DFT results

* In₂Ca₃As₄ (Pnnm), ε_biax = +3% in the (010) plane: HSEsol calculated bandgap 0.64 eV
* HgMgSe₂ (Pm): GGA-PBEsol hole eff. mass (directional harmonic avg.) 0.194 m0
* In₂Cu (P-3m1), under 2 GPa: RPBE mean atomic volume 21.3 Å³ per atom
* AlBaGeH (P3m1), under uniaxial strain of -2.25% in the [0001] direction, other dimensions fixed: GGA-PBEsol mean nearest-neighbor separation 2.143 Å, d_min(Al–first shell) 1.739 Å, distance from Al to its farthest first-shell neighbor 1.739 Å
* PbB₂GeO₆ (R-3), ε_biax = -0.5% in the (0001) plane: GGA-PBEsol calculated bandgap 3.46 eV
* Si2GeO6 (C2), +1.6% biaxial strain in the (001) plane: r²SCAN cell parameter a 8.789 Å, b-axis length 4.981 Å, c 5.465 Å, density 3.121 g/cm³, mean nearest-neighbor separation 1.631 Å, d_min(Ge–first shell) 1.736 Å
* Pb3Si3WO12 (R3): CHGNet 0.3.0 (machine-learned potential) (remark: without LO-TO splitting) top zone-centre optical mode 907 cm⁻¹
* GeSb₂Se₄ (I-4m2), under 4 GPa: LDA change in cell volume -5.607 %
* HfSiO₄ (hafnium silicate) (F-43m): GGA-PBEsol mean atomic volume 22.8 Å³ per atom; vs measured: HfSiO4 (I41/amd): volume 10.73 Å³/atom (diffraction)
* GaRhLi₂ (F-43m): GGA-PBEsol mean atomic volume 13.1 Å³ per atom; vs measured: volume 13.72 Å³/atom (diffraction)
* NbTa₃O₁₀ (Pm): TPSS (remark: doubtful) average electron effective mass 0.47 m0
* Nb₄TiC₂N₃ (R-3m), under 2.5 GPa: GGA-PBE (remark: doubtful) density of states within about 0.2 eV of the Fermi energy 0.396 states/eV per atom
* tetragonal scheelite NaO₄I, ε_biax = -3% in the (001) plane: optB88-vdW (remark: doubtful) hole eff. mass (directional harmonic avg.) 4.712 m0
* BiSb3Pb4O14 (R-3m): GGA-PBE mean atomic volume 14.9 Å³ per atom
* CdCs₃Cl₅ (I4/mcm): HSE06@PBE calculated bandgap 5.00 eV
* HfZr3O8 (P-4m2), -1.6% uniaxial strain along [001]: GGA-PBEsol mean atomic volume 10.9 Å³ per atom